Volume: theory against experiment

C6H6O2S (P21/c)
- calculated, r2SCAN+rVV10: 10.04 Å³/atom
- measured: 10.35 Å³/atom (100 K, diffraction)

Nd2Tl (P63/mmc)
- calculated, DFT-r2SCAN: 31.02 Å³/atom
- calculated, DFT-PBE: 31.41 Å³/atom
- measured: 29.84 Å³/atom (diffraction)
- measured: 29.98 Å³/atom (diffraction)

C6H8KNO4 (C2/c)
- calculated, r2SCAN+rVV10: 9.91 Å³/atom
- measured: 10.35 Å³/atom (100 K, diffraction)

LiIO3 (P63)
- calculated, DFT (LDA): 12.08 Å³/atom
- calculated, DFT-HSE06: 13.6 Å³/atom
- calculated, DFT-PBE: 13.94 Å³/atom
- measured: 13.44 Å³/atom (diffraction)

Eu2Mo3O10(SeO3)2·H2O (P21/m)
- calculated, DFT-r2SCAN: 13.5 Å³/atom
- measured: 13.35 Å³/atom (293 K, diffraction)

tetragonal BiOBr
- calculated, DFT-PBEsol: 21.11 Å³/atom
- calculated, PBE0: 23.3 Å³/atom
- calculated, DFT-PBE: 24.57 Å³/atom
- measured: 20.64 Å³/atom (diffraction)

ThCu6 (Pnma)
- calculated, DFT-r2SCAN: 14.57 Å³/atom
- measured: 14.87 Å³/atom (diffraction)

Sr2NI (R-3m)
- calculated, DFT-HSE06: 26.93 Å³/atom
- calculated, DFT-r2SCAN: 27.05 Å³/atom
- calculated, DFT-PBEsol: 26.17 Å³/atom
- measured: 26.69 Å³/atom (150 K, diffraction)
- measured: 26.83 Å³/atom (diffraction)

KHo2CuSe4 (Cmcm)
- calculated, r2SCAN+rVV10: 24.76 Å³/atom
- calculated, DFT-r2SCAN: 25.23 Å³/atom
- measured: 25.16 Å³/atom (diffraction)

C12H20CoN2O12 (C2/m)
- calculated, rVV10: 9.2 Å³/atom
- calculated, r2SCAN+rVV10: 8.854 Å³/atom
- measured: 9.18 Å³/atom (293 K, diffraction)

Tm(OH)2Cl (P21/m)
- calculated, DFT-PBE: 11.94 Å³/atom
- calculated, vdW-DF-cx: 11.25 Å³/atom
- calculated, r2SCAN+rVV10: 11.22 Å³/atom
- measured: 11.73 Å³/atom (140 K, diffraction)

CeH2CP2O6 (C2/m)
- calculated, r2SCAN+U: 11.84 Å³/atom
- measured: 12.24 Å³/atom (296 K, diffraction)